Simulation summary

| Compound | Space group | Method | Remark | Shear modulus (isotropic average) [GPa] | Young's modulus (isotropic average) [GPa] | Polycrystalline Poisson's ratio ν | Single-crystal elastic constant C11 [GPa] | Single-crystal elastic constant C12 [GPa] | Single-crystal elastic constant C13 [GPa] | experiment |
|---|---|---|---|---|---|---|---|---|---|---|
| Na3Li(SO4)2·6H2O | R3c | AM05 | - | 14.9 | 37.8 | 0.271 | 50.1 | 18.8 | 15.5 | - |
| rock-salt MgS | Fm-3m | r2SCAN+rVV10 | - | 59.0 | 143 | 0.209 | 157 | 43.7 | 43.7 | - |
| Ti2AlC MAX phase | P63/mmc, No. 194 | vdW-DF3-opt2 | - | 117 | 275 | 0.178 | 310 | 63.9 | 64.2 | shear modulus = 118 GPa (polycrystal, ultrasonic speeds of sound), Young's modulus = 277.6 GPa (300 K, resonant ultrasound spectroscopy), Poisson's ratio = 0.19 |
| hafnium tin carbide MAX phase | - | PBE | - | 85.4 | 212 | 0.242 | 241 | 60.5 | 99.5 | Young's modulus = 237 GPa (211 MAX phase) |
| alpha-beryllium hydride | - | vdW-DF-cx | - | 26.2 | 58.9 | 0.126 | 52.1 | 1.5 | 2.4 | - |
| YAG (Y3Al5O12) | Ia-3d | r2SCAN+D4 | - | 115 | 286 | 0.249 | 341 | 114 | 114 | shear modulus = 115.7 GPa (ceramic), Young's modulus = 283.6 GPa (ceramic), Poisson's ratio = 0.25 (garnet, single crystal, laser rod material), C11 = 333.2 GPa (garnet, single crystal, 298 K), C12 = 113 GPa (cubic) |
| Nb2CAs MAX phase | P63/mmc, No. 194 | optB88-vdW | - | 121 | 302 | 0.254 | 329 | 114 | 156 | - |
| β-brass (CuZn) | Pm-3m, No. 221 | r2SCANh | - | 42.3 | 115 | 0.355 | 144 | 126 | 126 | shear modulus = 36.9 GPa (298 K, Hill average of single-crystal elastic constants, ultrasonic), Poisson's ratio = 0.356 (298 K, adiabatic, Hill average of single-crystal elastic constants, ultrasonic), C11 = 129 GPa (298 K, adiabatic), C12 = 109.7 GPa (single crystal); CuZn (bcc): Young's modulus = 98.067 GPa (polycrystal) |
| monoclinic Cu6Sn5 | - | revPBE | - | 32.8 | 85.8 | 0.307 | 127 | 51.4 | 48.8 | shear modulus = 35.9 GPa (ultrasonic pulse-echo), Young's modulus = 112.3 GPa (η, monoclinic), Poisson's ratio = 0.31 (ultrasonic pulse-echo) |
| AlB2-type tantalum diboride | P6/mmm, No. 191 | HSE06+D3 | - | 243 | 591 | 0.215 | 696 | 145 | 228 | shear modulus = 228 GPa (powder), Young's modulus = 550 GPa |
| alpha-bismuth triborate | - | AM05 | it relaxed far from the starting structure | 24.6 | 62.9 | 0.279 | 163 | 66.3 | 60.1 | - |
| cubic perovskite potassium niobate | - | r2SCAN+rVV10 | - | 127 | 315 | 0.237 | 436 | 81.7 | 81.7 | C11 = 255 GPa (cubic, high-temperature cubic phase), C12 = 80 GPa (cubic perovskite) |
| skutterudite cobalt triphosphide | - | LDA | - | 128 | 309 | 0.205 | 361 | 81.8 | 81.8 | - |
| cubic strontium fluoride | - | HSEsol | - | 36.9 | 95.5 | 0.292 | 132 | 49.0 | 49.0 | shear modulus = 35 GPa (cubic, polycrystal, 293 K), Young's modulus = 89.1 GPa (300 K, Hill average of single-crystal elastic constants), Poisson's ratio = 0.29, C11 = 123.5 GPa (fluorite, single crystal, 300 K, ultrasonic), C12 = 43.05 GPa (fluorite, single crystal, 300 K, ultrasonic) |
| Ca4LaO(BO3)3 | Cm | r2SCAN0 | - | 43.7 | 115 | 0.319 | 167 | 71.0 | 86.3 | - |
| cadmium antimonide (CdSb) | Pbca, No. 61 | HSE06+D3 | - | 23.7 | 62.1 | 0.310 | 82.9 | 40.1 | 32.9 | - |
| sylvanite AgAuTe4 | - | AM05 | - | 21.7 | 53.4 | 0.233 | 62.3 | 24.8 | 20.0 | - |
| catangasite (CTGS) | - | PBE0 | - | 36.1 | 97.7 | 0.351 | 157 | 74.1 | 77.6 | C11 = 159.8 GPa (4.2 K, ultrasonic pulse-echo), C12 = 74.6 GPa (296 K, at constant electric field), C13 = 85.5 GPa (impedance and pulse-echo) |
| NaSi3BO8 | P-1, No. 2 | SCAN | - | 51.1 | 125 | 0.228 | 230 | 15.3 | 48.3 | - |
| body-centered cubic sodium | - | optB88-vdW | - | 2.77 | 7.43 | 0.344 | 8.8 | 7.5 | 7.5 | shear modulus = 2.53 GPa (bcc, 298 K), Young's modulus = 6.8 GPa (bcc, 298 K), Poisson's ratio = 0.34 (bcc, 298 K), C11 = 7.4 GPa (bcc, single crystal, 300 K, adiabatic), C12 = 6.2 GPa (bcc, 298 K) |
| antifluorite sodium sulfide | - | vdW-DF2 | - | 18.5 | 45.6 | 0.233 | 54.1 | 15.6 | 15.6 | C11 = 81.4 GPa (antifluorite), C12 = 33.4 GPa (antifluorite) |
| HoMnO3 | P63cm | r2SCAN+rVV10 | - | 79.1 | 207 | 0.307 | 240 | 124 | 139 | - |
| AlTi4N3 | P63/mmc | rev-vdW-DF2 | - | 156 | 373 | 0.197 | 417 | 105 | 107 | shear modulus = 127 GPa, Young's modulus = 310 GPa (polycrystal, 295 K, ultrasonic pulse-echo), Poisson's ratio = 0.22 |
| Bi12GeO20 | I23 | vdW-DF3-opt2 | - | 33.8 | 85.5 | 0.265 | 125 | 28.5 | 28.5 | shear modulus = 34.95 GPa (cubic, single crystal, 295 K, Hill average of single-crystal constants, adiabatic, resonance), Young's modulus = 82 GPa, Poisson's ratio = 0.28, C11 = 128 GPa (single crystal, 300 K), C12 = 29.42 GPa (single crystal, 300 K) |
| magnesium oxide (MgO) | - | B3LYP | - | 127 | 301 | 0.190 | 286 | 100 | 100 | shear modulus = 131 GPa (periclase, 298 K, VRH aggregate from single-crystal moduli), Young's modulus = 310 GPa (ceramic, typical value), Poisson's ratio = 0.18 (cubic), C11 = 289.2 GPa (rock-salt, single crystal, 293 K), C12 = 95.36 GPa |
| nitinol austenite | - | RPBE | - | 30.4 | 85.4 | 0.404 | 170 | 138 | 138 | Young's modulus = 83 GPa (austenite), Poisson's ratio = 0.33 (austenite, typical value for wire), C11 = 180 GPa (B2), C12 = 150 GPa (B2); TiNi (phase not stated): shear modulus = 27 GPa (parent (austenite) phase) |
| L12 Zr3Al | - | revPBE | - | 54.2 | 137 | 0.263 | 143 | 72.8 | 72.8 | Young's modulus = 135 GPa (L1_2) |
| indium nitride (InN) | - | r2SCAN+rVV10 | - | 55.6 | 148 | 0.329 | 226 | 115 | 96.0 | C12 = 104 GPa (wurtzite, 300 K); InN (P63mc): C11 = 225 GPa (film, grazing-incidence inelastic x-ray scattering), C13 = 108 GPa (film, grazing-incidence inelastic x-ray scattering) |
| chalcopyrite zinc silicon phosphide | I-42d, No. 122 | revTPSS | - | 53.2 | 133 | 0.251 | 138 | 61.5 | 66.4 | - |
| layered lithium cobalt oxide | - | r2SCAN+rVV10 | - | 106 | 263 | 0.240 | 407 | 111 | 72.2 | shear modulus = 80 GPa (pulse-echo ultrasound), Young's modulus = 191 GPa (nanoindentation), Poisson's ratio = 0.24 (pulse-echo ultrasound) |
| hcp terbium | - | AM05 | - | 25.0 | 62.2 | 0.244 | 72.8 | 21.2 | 23.1 | shear modulus = 22.1 GPa (hcp), Young's modulus = 57.5 GPa (293 K), Poisson's ratio = 0.261, C11 = 69.24 GPa (α, close-packed hexagonal, single crystal, 300 K), C12 = 24.98 GPa (α, close-packed hexagonal, single crystal, 300 K), C13 = 21.8 GPa (hexagonal, single crystal, 298 K) |
| L12 ZrRh3 | - | optB88-vdW | - | 112 | 285 | 0.280 | 322 | 163 | 163 | - |